How well do first-principles methods describe LiMnP2O7 (P21)?

Volume: experiment: 11.58 Å³/atom (diffraction) | calculated: r²SCAN+U 11.75 Å³/atom; PBE+U 12.28 Å³/atom